crystal & symmetry & case & method & remark & result & experimental value \\
\hline
InAlO3 & R3c & - & RPBE & - & calculated smallest direct gap 2.410 eV & - \\
Al2AsSb(11-20) surface & P3m1 & thickness t = 6.3 Å & PBE+D3 & doubtful: it includes the strain energy of another functional's geometry & surface energy 0.69 J/m² & - \\
Au2CuSn3 & P-3m1 & - & vdW-DF-cx & doubtful: it includes the strain energy of another functional's geometry & formation energy -0.08 eV per atom & - \\
HfZrVN3 & P3m1 & F replacing N (next to 3 V and 3 Zr), 16.7% F-doped & HSEsol & - & net spin moment of the cell 5.782 μB; largest spin moment on one atom 2.020 μB & - \\
Co3NiSi4 & R3 & neutral missing Si atom (next to 6 Co, 1 Ni and 6 Si), 32-atom supercell, elemental reference states & MACE-MPA-0 (machine-learned potential) & - & formation energy 1.46 eV & - \\
Fe2NiNO(110) surface & I4mm & thickness t = 4.0 Å & LDA & - & net magnetic moment 1.14 μB per atom & - \\
TaMo2S5Se & Cm & - & PET-MAD-S 1.6 (machine-learned potential) & doubtful: it includes the strain energy of another functional's geometry & formation energy -1.03 eV per atom & - \\
rock-salt hafnium carbide(001) surface & - & thickness t = 9.2 Å & PBE & - & work function 3.68 eV & HfC (Fm-3m): work function = 4 eV \\
Cd2SSe & R-3m & neutral S vacancy, 28-atom cell & r2SCAN & - & density of states within about 0.4 eV of the Fermi level 0.126 states/eV per atom & - \\
FeNiB2(010) surface & Pmn2_1 & thickness t = 5.1 Å & PBEsol & doubtful & mean distance to the nearest neighbour 1.915 Å; distance between the film's outermost nuclei 3.949 Å; shortest distance between two atoms 1.811 Å & - \\
GeSn2SiO8 & P3 & - & PBE+D3 & - & calculated band gap 2.60 eV & - \\
SnSi13 & R3 & neutral missing Si atom (site 1 of 5), supercell size: 42 atoms, chemical potential limit: Si-rich & PBEsol & doubtful & formation energy 2.71 eV & - \\
ScPb2NbO6 & Amm2 & N replacing O (next to 1 Nb, 1 Pb and 1 Sc), 8.33% N-doped & PBE & - & lattice constant a 8.221 Å; lattice constant b 5.873 Å; lattice constant c 5.997 Å; mean distance from the doped site to its 3 nearest neighbours 2.212 Å; change in volume per atom 0.663 % & - \\
alpha-CsCl & Pm-3m & - & PBE+D3(BJ) & - & volume 35.6 Å³ per atom & volume = 34.84 Å³/atom (diffraction) \\
AgPS3 & C2/m & - & PBEsol & - & mean electron effective mass 1.47 electron masses & - \\
Sc2SnO5(001) surface & Cmcm & thickness t = 15.7 Å & LDA & - & ionization potential 5.61 eV & - \\
In (indium) & Fm-3m & (001) surface plane, thickness t = 12.0 Å & PBEsol & - & calculated band gap 0.00 eV & bulk In (I4/mmm): band gap = 0 eV (a metal, no gap) \\
α-PbO2-type titanium dioxide & - & neutral missing O atom, supercell size: 24 atoms, chemical potential limit: O-rich & PBE & doubtful: it includes the strain energy of another functional's geometry & formation energy 5.23 eV & - \\
Na4ZnCdS4 & I222 & (001) surface, 5.4 Å film & r2SCAN & - & ionization potential 5.07 eV & - \\
chalcopyrite copper indium diselenide & - & - & PBE & - & lattice constant a 5.869 Å; lattice constant c 11.81 Å; density 5.492 g/cm³; mean distance to the nearest neighbour 2.498 Å; mean distance from Cu to its 4 nearest neighbours 2.444 Å & a = 5.79, c = 11.62 Å (chalcopyrite), density = 5.77 g/cm³ (chalcopyrite) \\
IrCo3Si4 & R3 & Fe replacing Ir, 1 out of 4 & PBEsol & - & lattice constant a 6.313 Å; lattice constant c 7.744 Å; mean distance from the doped site to its 13 nearest neighbours 2.528 Å; change in volume per atom -1.547 % & - \\
WVS2Se2 & P3m1 & neutral Se vacancy (next to 3 W), 24-atom cell, from the pure elements & PBE & doubtful: it includes the strain energy of another functional's geometry & formation energy 2.41 eV & - \\
LaPd2Ge2 & I4/mmm & neutral O interstitial, 25-atom cell & PBE & - & density of states within about 0.4 eV of the Fermi level 0.531 states/eV per atom & - \\
CaPd2As2 & I4/mmm & neutral missing Pd atom, 25-atom supercell, elemental reference states & r2SCAN & - & formation energy 0.58 eV & - \\